Computed values

- zinc-blende GaAs [F-43m]: HSE06 electronic dielectric constant 10.9; vs experiment: electronic permittivity 10.9 (300 K)
- zinc-blende AlAs [F-43m]: HSE06+D3 electronic dielectric constant 8.05; vs experiment: electronic permittivity 8.16 (300 K)
- N6Sr [Fddd]: HSE06 electronic dielectric constant 2.75
- monoclinic O4WZn: HSE06+D3 electronic dielectric constant 4.49
- Ba2GdNbO6 [I4/m]: PBE electronic dielectric constant 4.96
- double perovskite Ca2InNbO6: r2SCAN electronic dielectric constant 4.37
- trirutile O6Ta2Zn: r2SCAN electronic dielectric constant 5.07
- sillenite Bi12GeO20: RPBE electronic dielectric constant 5.93
- hambergite (BBe2HO4): r2SCAN0 electronic dielectric constant 2.45
- rock-salt CsF: r2SCAN electronic dielectric constant 2.27; vs experiment: electronic permittivity 2.16 (293 K)
- CaO5Te2 [P2_1/c]: PBE0 electronic dielectric constant 3.27
- GdScO3 [Pnma]: PBEsol electronic dielectric constant 5.06
- 2H-MoSe2: revPBE (remark: it relaxed far from the starting structure) electronic dielectric constant 8.56; vs experiment: electronic permittivity 17.1 (2H, in the basal plane, infrared reflectivity)
- YAG (Al5O12Y3) [Ia-3d]: HSE06 electronic dielectric constant 3.30; vs experiment: electronic permittivity 3.5 (garnet)
- rock-salt RbI [Fm-3m]: HSE06 electronic dielectric constant 2.59; vs experiment: electronic permittivity 2.63 (NaCl type)
- YGG (Ga5O12Y3): HSE06 electronic dielectric constant 3.65; vs experiment: electronic permittivity 3.72 (garnet)